Calculated properties

Within SevenNet-0 (machine-learned potential), F<sub>6</sub>Li<sub>2</sub>Sn (P-31m, no. 162) is found to have an elastic constant C44 of 40.04 GPa, a Poisson's ratio (Hill average) of 0.252, a longitudinal speed of sound in a polycrystal of 5.023 km/s, a transverse speed of sound in a polycrystal of 2.892 km/s and an elastic Debye temperature of 425.4 K.
Within SevenNet-l3i5 (machine-learned potential), F<sub>9</sub>Lu<sub>2</sub>Y (P-3m1, no. 164) is found to have an elastic constant C44 of 25.11 GPa.
Within MACE-MPA-0 (machine-learned potential), HgZnS2 (R3m) (on the lattice of CdZnS2) is found to have an elastic constant C44 of 18.57 GPa, a Poisson's ratio (Hill average) of 0.347, a longitudinal speed of sound in a polycrystal of 3.909 km/s, a transverse speed of sound in a polycrystal of 1.890 km/s and an elastic Debye temperature of 222.0 K.
PbS<sub>2</sub>Zn (R-3m, no. 166) was studied in GGA-PBEsol, where its elastic constant C44 equals 43.75 GPa, its Poisson's ratio (Hill average) equals 0.329, its longitudinal speed of sound in a polycrystal equals 4.298 km/s, its transverse speed of sound in a polycrystal equals 2.169 km/s and its elastic Debye temperature equals 264.7 K.
AgCuNi<sub>4</sub>Sn<sub>2</sub> (R-3m, no. 166) was studied in PET-OMat-S (machine-learned potential), where its elastic constant C44 equals 25.01 GPa.
In5P3As2 (R3m) was studied in GFN1-xTB (tight binding), where its elastic constant C44 equals 17.04 GPa.
fcc Au was studied in GGA-PBE, where its elastic constant C44 equals 26.58 GPa, its Poisson's ratio (Hill average) equals 0.436, its longitudinal speed of sound in a polycrystal equals 3.010 km/s, its transverse speed of sound in a polycrystal equals 1.011 km/s and its elastic Debye temperature equals 130.8 K. In the lab, it shows a C44 of 42 GPa (fcc), a Poisson's ratio of 0.44 (annealed), a longitudinal speed of sound of 3240 m/s (293 K, hard drawn), a transverse speed of sound of 1200 m/s (293 K, hard-drawn) and a Debye temperature of 162 K (fcc).
IrLaNaO<sub>4</sub> (I4mm, no. 107) was studied in SevenNet-l3i5 (machine-learned potential), where its elastic constant C44 equals 27.21 GPa.
Within MACE-MPA-0 (machine-learned potential), Ba<sub>2</sub>O<sub>6</sub>RuTi (P4/mmm, no. 123) is found to have an elastic constant C44 of 87.96 GPa, a Poisson's ratio (Hill average) of 0.295, a longitudinal speed of sound in a polycrystal of 6.387 km/s, a transverse speed of sound in a polycrystal of 3.443 km/s and an elastic Debye temperature of 482.7 K.
zinc-blende ClCu (F-43m, no. 216) was studied in PBE+U, where its elastic constant C44 equals 18.62 GPa, its Poisson's ratio (Hill average) equals 0.366, its longitudinal speed of sound in a polycrystal equals 3.778 km/s, its transverse speed of sound in a polycrystal equals 1.735 km/s and its elastic Debye temperature equals 213.4 K. Experimentally, it has a C44 of 15.7 GPa (cubic ZnS structure), a Poisson's ratio of 0.396 (zincblende, Hill average from single-crystal stiffnesses, ultrasonic pulse), a longitudinal speed of sound of 3.512 km/s (zincblende, Hill average from single-crystal stiffnesses, ultrasonic pulse), a transverse speed of sound of 1.456 km/s (zincblende, Hill average from single-crystal stiffnesses, ultrasonic pulse) and a Debye temperature of 240 K (sphalerite, 300 K).
Within PET-OMAD-S (machine-learned potential), AuBr<sub>4</sub>Na<sub>3</sub> (I4/mmm, no. 139) is found to have an elastic constant C44 of 6.79 GPa, a Poisson's ratio (Hill average) of 0.339, a longitudinal speed of sound in a polycrystal of 2.710 km/s, a transverse speed of sound in a polycrystal of 1.336 km/s and an elastic Debye temperature of 152.9 K.
Within GFN1-xTB (tight binding), AsIn<sub>2</sub>P (P3m1, no. 156) is found to have an elastic constant C44 of 14.99 GPa, a Poisson's ratio (Hill average) of 0.354, a Vickers hardness (empirical estimate) of 2.955 GPa, a longitudinal speed of sound in a polycrystal of 4.117 km/s, a transverse speed of sound in a polycrystal of 1.957 km/s and an elastic Debye temperature of 217.8 K.
CGe<sub>3</sub>Si<sub>2</sub> (I-4m2, no. 119) was studied in GGA-PBE, where its elastic constant C44 equals 77.61 GPa, its Poisson's ratio (Hill average) equals 0.209, its Vickers hardness (empirical estimate) equals 9.864 GPa, its longitudinal speed of sound in a polycrystal equals 6.459 km/s, its transverse speed of sound in a polycrystal equals 3.919 km/s and its elastic Debye temperature equals 486.5 K.
CN<sub>2</sub>NbZr<sub>2</sub> (I4mm, no. 107) was studied in PET-OMat-S (machine-learned potential), where its elastic constant C44 equals 122.7 GPa, its Poisson's ratio (Hill average) equals 0.253, its longitudinal speed of sound in a polycrystal equals 7.776 km/s, its transverse speed of sound in a polycrystal equals 4.471 km/s and its elastic Debye temperature equals 644.9 K.
Within PET-MAD-S 1.6+D3(BJ) (machine-learned potential), Al<sub>4</sub>SSe<sub>2</sub>Te (P3m1, no. 156) is found to have an elastic constant C44 of 9.56 GPa.
Within PET-MAD-S 1.6 (machine-learned potential), lonsdaleite Si is found to have an elastic constant C44 of 45.99 GPa.
Within PET-MAD-S 1.6 (machine-learned potential), Hg (R-3m, no. 166) is found to have an elastic constant C44 of 7.14 GPa.
Within EAM (force field), CuTi (P-6m2, no. 187) (remark: doubtful: it relaxed to a cell whose proportions differ from the given one's by over 8%) is found to have an elastic constant C44 of 37.03 GPa, a Poisson's ratio (Hill average) of 0.345, a longitudinal speed of sound in a polycrystal of 4.795 km/s, a transverse speed of sound in a polycrystal of 2.334 km/s and an elastic Debye temperature of 316.1 K. As measured, Cu0.5Ti0.5 (alloy, amorphous) has a Debye temperature of 326 K (calorimetric, melt-spun ribbon, from low-temperature T^3 term, pulse calorimetry). As measured, CuTi (amorphous) has a Poisson's ratio of 0.36 (293 K).
Within EAM (force field), Fe2PtPd9 (P4/mmm) is found to have an elastic constant C44 of 85.68 GPa, a Poisson's ratio (Hill average) of 0.364, a longitudinal speed of sound in a polycrystal of 4.765 km/s, a transverse speed of sound in a polycrystal of 2.202 km/s and an elastic Debye temperature of 304.8 K.
Within PBE+D3(BJ), Mo4SSe4Te3 (P3m1) is found to have an elastic constant C44 of 23.28 GPa and a Poisson's ratio (Hill average) of 0.198.
AsInNSb (P3m1, no. 156) was studied in LDA, where its elastic constant C44 equals 25.33 GPa, its Poisson's ratio (Hill average) equals 0.365, its longitudinal speed of sound in a polycrystal equals 4.152 km/s, its transverse speed of sound in a polycrystal equals 1.914 km/s and its elastic Debye temperature equals 228.8 K.
Al<sub>2</sub>Bi<sub>3</sub>In (P3m1, no. 156) was studied in GGA-PBEsol (remark: doubtful), where its elastic constant C44 equals 17.01 GPa, its Poisson's ratio (Hill average) equals 0.357, its longitudinal speed of sound in a polycrystal equals 2.972 km/s, its transverse speed of sound in a polycrystal equals 1.400 km/s and its elastic Debye temperature equals 144.8 K.
Fe2CoMn (P4/mmm) was studied in MACE-MPA-0 (machine-learned potential), where its elastic constant C44 equals 111.6 GPa, its Poisson's ratio (Hill average) equals 0.286, its longitudinal speed of sound in a polycrystal equals 4.875 km/s, its transverse speed of sound in a polycrystal equals 2.667 km/s and its elastic Debye temperature equals 396.0 K.
Ba2RuSnO6 (P4/mmm) was studied in MACE-MPA-0 (machine-learned potential), where its elastic constant C44 equals 78.01 GPa, its Poisson's ratio (Hill average) equals 0.278, its longitudinal speed of sound in a polycrystal equals 5.884 km/s, its transverse speed of sound in a polycrystal equals 3.265 km/s and its elastic Debye temperature equals 448.0 K.
Within PBE+D3, GeSSe (P3m1, no. 156) is found to have an elastic constant C44 of 8.71 GPa.
Within PET-OMAD-S (machine-learned potential), SiSn (R-3m, no. 166) is found to have an elastic constant C44 of 24.00 GPa, a Poisson's ratio (Hill average) of 0.296, a Vickers hardness (empirical estimate) of 4.080 GPa, a longitudinal speed of sound in a polycrystal of 4.535 km/s, a transverse speed of sound in a polycrystal of 2.440 km/s and an elastic Debye temperature of 270.8 K.
Within SevenNet-l3i5 (machine-learned potential), AgLaO<sub>4</sub>Ti (I4mm, no. 107) is found to have an elastic constant C44 of 25.37 GPa, a Poisson's ratio (Hill average) of 0.375, a longitudinal speed of sound in a polycrystal of 5.334 km/s, a transverse speed of sound in a polycrystal of 2.388 km/s and an elastic Debye temperature of 337.8 K.
rock-salt TaC (Fm-3m) was studied in GGA-PBEsol, where its elastic constant C44 equals 179.7 GPa, its Poisson's ratio (Hill average) equals 0.233, its longitudinal speed of sound in a polycrystal equals 6.658 km/s, its transverse speed of sound in a polycrystal equals 3.930 km/s and its elastic Debye temperature equals 583.5 K. Experiment gives TaC (Fm-3m) a C44 of 190 GPa (B1, single crystal, neutron data), a Poisson's ratio of 0.24 (experiment of Brown et al. 1966) and a Debye temperature of 616 K (calorimetric, per gram-atom basis, average or preferred value, low-temperature heat capacity).
O<sub>3</sub>SrTi (R3m, no. 160) was studied in MACE-MPA-0 (machine-learned potential), where its elastic constant C44 equals 44.46 GPa, its Poisson's ratio (Hill average) equals 0.289, its longitudinal speed of sound in a polycrystal equals 6.600 km/s, its transverse speed of sound in a polycrystal equals 3.593 km/s and its elastic Debye temperature equals 515.8 K. In experiments on O3SrTi (Pm-3m), the Poisson's ratio is 0.23 and the Debye temperature is 490 K. In experiments on O3SrTi (perovskite, Pm-3m), the longitudinal speed of sound is 8.029 km/s (298 K, Hill average of single-crystal elastic constants, ultrasonic pulse) and the transverse speed of sound is 4.778 km/s (298 K, Hill average of single-crystal elastic constants, ultrasonic pulse).
AlGa<sub>5</sub>N<sub>5</sub>Sb (P3m1, no. 156) was studied in PET-OMat-S (machine-learned potential) (remark: doubtful: the cell is unstable against strain in DFT), where its elastic constant C44 equals 24.68 GPa.
O<sub>6</sub>TeW (P4mm, no. 99) was studied in MACE-MPA-0 (machine-learned potential), where its elastic constant C44 equals 65.68 GPa, its Poisson's ratio (Hill average) equals 0.235, its longitudinal speed of sound in a polycrystal equals 7.347 km/s, its transverse speed of sound in a polycrystal equals 4.322 km/s and its elastic Debye temperature equals 590.1 K.
Mn2CoAgSb2 (#160) was studied in MACE-MPA-0 (machine-learned potential), where its elastic constant C44 equals 28.05 GPa.